PBE predicts that NaCl-type ScAs (+2% biaxial strain in the (001) plane) has a theoretical band gap Eg of 0.00 eV. Experiment gives unstrained ScAs (Fm-3m) a band gap of 0 eV (metallic, no gap).
revPBE+D3 predicts that BaZnO2 in P3_121 (-0.75% biaxial strain in the (0001) plane) has a theoretical band gap Eg of 2.53 eV.
PBE predicts that Co2NiSi6 in I4/mmm (-2.4% biaxial strain in the (001) plane) has a DOS within ~0.2 eV of EF of 0.258 states/eV per atom, an energy relative to the unstrained structure of 9.800 meV/atom and an average of the two in-plane principal stresses (tension taken as positive) of -5.235 GPa.
HSEsol predicts that LiInTe2 in P-4m2 has a theoretical band gap Eg of 1.44 eV. As measured, LiInTe2 (tetragonal, I-42d) has a band gap of 1.5 eV (direct).
PBEsol predicts that Ga3P2Sb in P3m1 (on the lattice of Ga3As2Sb) has an elastic tensor component C44 of 34.39 GPa, a Poisson's ratio (Voigt–Reuss–Hill average) of 0.195, a longitudinal sound velocity vl (polycrystalline) of 4.630 km s⁻¹, a S-wave velocity of the polycrystalline material of 2.850 km s⁻¹ and a Debye temperature ΘD from the average sound velocity of 321.6 K.
optB88-vdW predicts that TaVC2 in P4/mmm has a DOS within ~0.2 eV of EF of 0.519 states/eV per atom and an average vF of 5.053 10⁵ m/s.
r2SCAN predicts that wurtzite SiC (remark: doubtful: it includes the strain energy of another functional's geometry) has a formation energy per atom of -0.35 eV/atom. As measured, SiC (β, cubic, F-43m) has a formation enthalpy of -65.3 kJ/mol (298 K).
PBE predicts that Bi2FeAlO6 in P4/mmm (at 6 GPa) has a relative volume variation of -3.002 %.
MACE-MPA-0+D3(BJ) (machine-learned potential) predicts that ordered In0.625Ga0.375S in P3m1 has a minimum optical phonon frequency ω_min at the Γ point (imaginary modes negative) of 13.53 cm-1.
PBEsol gives Si4CGe3 in Amm2 (-0.8% uniaxial strain along [010]) a longest center-to-vertex distance in the Si coordination polyhedron of 2.308 Å and an average transverse strain of 0.204 %.
PBE gives Sn4Ge3 in C2/m (-2.4% biaxial strain in the (010) plane) a lattice parameter along the a axis of 13.13 Å, a cell length b of 4.533 Å, a lattice parameter c of 6.575 Å, a D_calc of 6.537 g cm⁻³, an average nearest-neighbor distance ⟨dNN⟩ of 2.893 Å and a minimum first-shell coordination distance d_min of Sn of 2.950 Å.
PBE gives A-La2O3 (+2% biaxial strain in the (0001) plane) a minimum optical phonon frequency ω_min at the Γ point (imaginary modes negative) of 97.37 cm-1 and a ⟨ε∞⟩ of 4.781. Experimentally, unstrained La2O3 (P-3m1) has an electronic permittivity of 4 (refractive index squared).
PET-MAD-S 1.6+D3(BJ) (machine-learned potential) predicts that ordered Hg0.5Cd0.5Se0.5Te0.5 in R3m (on the lattice of HgZnSeTe) (remark: without LO-TO splitting) has a highest optical phonon frequency at Γ of 198 cm-1.
GFN1-xTB (tight binding) gives Ge in Ia-3 (+3% biaxial strain in the (110) plane) an average volume per atom of 23.5 Å^3/atom. Experiment gives unstrained Ge (Fd-3m) a volume of 22.63 Å³/atom (diffraction).
PET-MAD-S 1.6 (machine-learned potential) predicts that ordered W0.6Mo0.4Si2 in Fmmm (+4.5% uniaxial strain along [100]) has an average volume per atom of 13.8 Å^3/atom.
SevenNet-l3i5 (machine-learned potential) predicts that InGa2PAs2 in P3m1 has a shear modulus (VRH average) of 29.63 GPa, a Hill-averaged Young's modulus of 75.75 GPa, an elastic tensor component C11 of 100.1 GPa, an elastic tensor component C12 of 36.90 GPa, an elastic tensor component C13 of 33.24 GPa and an elastic tensor component C33 of 105.0 GPa.
PBE predicts that rhombohedral LiNbO3 in R3c (started as Cc) (remark: doubtful: it includes the strain energy of another functional's geometry) has a formation energy per atom of -2.55 eV/atom. In the lab, LiNbO3 (R3c) shows a formation enthalpy of -1338 kJ/mol.
PET-OMat-S (machine-learned potential) gives ordered CdS0.25Se0.5Te0.25 in P3m1 (+1% biaxial strain in the (0001) plane) an average volume per atom of 30.8 Å^3/atom.
PBEsol predicts that dhcp Pd in P63/mmc has a DOS within ~0.2 eV of EF of 2.166 states/eV per atom, an average vF of 2.376 10⁵ m/s, a shear modulus (VRH average) of 45.65 GPa, a Hill-averaged Young's modulus of 127.4 GPa, an elastic tensor component C11 of 267.5 GPa and an elastic tensor component C12 of 191.3 GPa. When Pd (Fm-3m) is measured, the shear modulus is 43 GPa (polycrystal, 298 K, coarse-grained, ultrasonic) and the Young's modulus is 123 GPa (polycrystal, conventional grain size).
PBE gives SrO in P6_3/mmc (started as wurtzite) (remark: doubtful: it includes the strain energy of another functional's geometry) an E − E_rocksalt of 50.19 meV/atom.
PBEsol predicts that Cr3Ge in Pm-3n (-2% biaxial strain in the (001) plane) has a DOS within ~0.2 eV of EF of 0.757 states/eV per atom.
PET-OMat-S (machine-learned potential) gives InGaO3 in Cm (+1.5% uniaxial strain along [010], other dimensions held) an energy relative to the unstrained structure of 1.959 meV/atom and a uniaxial stress (tension positive) of 3.222 GPa.
PBE predicts that BiCoS3 in P4mm (-2% uniaxial strain along [001]) has a DOS within ~0.2 eV of EF of 0.821 states/eV per atom.
SevenNet-l3i5 (machine-learned potential) gives Mg3HgF8 in C2/m a minimum optical phonon frequency ω_min at the Γ point (imaginary modes negative) of 67.64 cm-1.
vdW-DF-cx predicts that 1T-PtSe2 in P-3m1 (-1% biaxial strain in the (0001) plane) has a DOS within ~0.2 eV of EF of 0.245 states/eV per atom, an average vF of 4.494 10⁵ m/s, an energy relative to the unstrained structure of 2.322 meV/atom and an average of the two in-plane principal stresses (tension taken as positive) of -1.866 GPa.
revPBE gives MnCoSe in F-43m (on the lattice of MnCoTe) a total magnetic moment per atom of 1.33 μB/atom.
PBE gives Mn3CoSi4 in R3 (-3% uniaxial strain along [0001]) a total magnetic moment per atom of 0.22 μB/atom.
PBEsol gives AuSiAs in F-43m a DOS within ~0.2 eV of EF of 0.300 states/eV per atom.
r2SCAN gives a sheet of PbBi2Se4 (+3% uniaxial strain in its plane, at right angles to a shortest lattice vector) an ionization potential (IP) of 6.18 eV.
PET-OMAD-S (machine-learned potential) gives Si2As3PO14 in P1 (+2% biaxial strain in the (001) plane) an average volume per atom of 10.8 Å^3/atom.
AM05 gives an isolated sheet of TaSnSe4 (+1% biaxial strain in its plane) a vacuum work function of 5.37 eV.
LAK predicts that YScAl2N4 in Pmm2 (-2.25% biaxial strain in the (100) plane, other dimensions held) has a me* of 0.38 m0.